Simulation summary

Within HSE06@PBE, spinel Hf3N4 is found to have a theoretical bandgap energy of 2.02 eV. As measured, Hf3N4 (I-43d) has a band gap of 1.8 eV (at an unstated temperature, by x-ray absorption and emission).

Within GGA-PBE, ordered GeS0.2Te0.8 (No. 139) (P = 1.5 GPa) (remark: doubtful: the gap is so narrow that the bands may be crossed or inverted) is found to have a theoretical bandgap energy of 0.04 eV.

Within DFT-LDA, Li2 O6 Ta1 V1 (No. 12) (constrained to the Li2TaNbO6 lattice) (remark: doubtful) is found to have a theoretical bandgap energy of 1.56 eV.

Within DFT-LDA, Cu2 Ga1 In1 O4 (No. 164) is found to have a theoretical bandgap energy of 0.32 eV.